Calculated properties

* KPZn (No. 194), gap: HSE06, wavelength: 589, thickness: 500: r²SCAN+rVV10 with independent particles and HSE06's gap, at long wavelengths long-wavelength refractive index (IPA) 2.60, static birefringence Δn (IPA) 0.622
* LiPt₄ (No. 194): r²SCAN ΔE_f 0.08 eV atom⁻¹
* SeSn₄Te₃ (No. 221): r²SCAN+rVV10, for its lowest face surface energy γ 0.31 J m⁻²
* N₂OTiZn₂ (No. 186): HSE volume 11.9 Å3/atom
* Ag₂S₄TiZn (No. 82): HSE magnetic moment 0.00 Bohr magnetons per atom
* Ga₂Ru₅Zr₂(191) (No. 63): r²SCAN non-dissociative N₂ adsorption energy with the r2SCAN functional -1.47 eV
* Bi₂K₂O₁₀Ti₃ (No. 41): r²SCAN+rVV10 D_calc 5.93 g/cm^3, formation energy with respect to competing phases 4 meV atom⁻¹, cohesive energy (E_coh) 5.53 eV atom⁻¹
* MgSiN2 (R-3m): HSE theoretical minimum direct energy gap 6.72 eV; vs measured: MgSiN2 (Pna21): smallest direct gap = 6.35 eV (film, optical transmittance)
* CuMg2N2 (I4/mmm): r²SCAN+rVV10 ΔE_f -0.51 eV atom⁻¹
* Ba₂BeSb₂ (No. 72), elements: metals: r²SCAN+rVV10 (remark: another defect is cheaper) lowest antisite pair formation energy 3.70 eV
* K7SmIrTa7O24 (P1): r²SCANh ΔE_f -2.75 eV atom⁻¹
* As₄CdHgSi₂ (No. 82): HSE theoretical minimum direct energy gap 0.95 eV